Calculated properties

Calculations on TaIrNiAl intermetallic in R3m, No. 160 with HISS yield a DOS near EF (about ±0.4 eV) of 0.495 states/eV per atom.
With HSE06, we obtain for HfTi5Mo2Ga4 intermetallic in C2/m, No. 12 ((001) plane strained biaxially by +0.8%) a DOS near EF (about ±0.4 eV) of 0.347 states/eV per atom, an energy relative to the unstrained structure of 1.873 meV per atom and a half-trace of the in-plane stress tensor (compression negative) of 2.289 GPa.
With HSE06, we obtain for Ni3Sn intermetallic in P6_3/mmc, No. 194 a DOS near EF (about ±0.4 eV) of 0.383 states/eV per atom.
With TPSS, we obtain for the titanium sulfide TiS in Cmcm, No. 63 a DOS near EF (about ±0.4 eV) of 0.612 states/eV per atom.
Measurements on Ti (P63/mmc) find a plasma energy of 2.52 eV (Drude fit by eye to infrared optical constants). Calculations on alpha-Ti in P6_3/mmc, No. 194 with PBEsol yield a DOS near EF (about ±0.4 eV) of 1.294 states/eV per atom, a directionally averaged bare plasma frequency of 3.927 eV, an ωp (basal plane) of 3.898 eV, a Drude plasma energy ħω_p along the c axis of 3.983 eV, a ρ × λ (directional average) of 11.42 10⁻¹⁶ Ω m² and a product of resistivity and electron mean free path in the ab plane of 12.39 10⁻¹⁶ Ω m².
With HISS, we obtain for LiSn in P2/m a DOS near EF (about ±0.4 eV) of 0.235 states/eV per atom.
Calculations on SnHfSe2Te2 in C2/m, No. 12 with r2SCAN yield a DOS near EF (about ±0.4 eV) of 0.154 states/eV per atom.
Calculations on Rh6GaSn in Cmmm with PBEsol yield a DOS near EF (about ±0.4 eV) of 1.008 states/eV per atom, a G_Hill of 95.93 GPa, a Young's modulus E in the Hill approximation of 253.9 GPa, a highest Gamma-point phonon wavenumber of the calculated cell of 252.8 cm-1, an excess enthalpy over a mechanical mixture of I4/mmm Rh3Sn and I4/mmm Rh3Ga of 14.40 meV per atom and a Voigt-Reuss-Hill Poisson ratio ν_VRH of 0.323.
With PBEsol, we obtain for the lanthanum lead oxide La6Pb3O2 in I4/mmm, No. 139 a DOS near EF (about ±0.4 eV) of 0.586 states/eV per atom.
Calculations on BaCdAu2Zn intermetallic in F222, No. 22 with vdW-DF-cx (remark: doubtful) yield a DOS near EF (about ±0.4 eV) of 0.459 states/eV per atom.
With HSE06, we obtain for Mg4NiRh intermetallic in P2/m, No. 10 a DOS near EF (about ±0.4 eV) of 0.288 states/eV per atom, a highest Gamma-point phonon wavenumber of the calculated cell of 331.6 cm-1 and an excess enthalpy over a mechanical mixture of I4/mmm Mg2Rh and I4/mmm Mg2Ni of -7.520 meV per atom.
Calculations on W3S8O in Cmmm, No. 65 (under 2 GPa) with PBEsol yield a DOS near EF (about ±0.4 eV) of 0.510 states/eV per atom.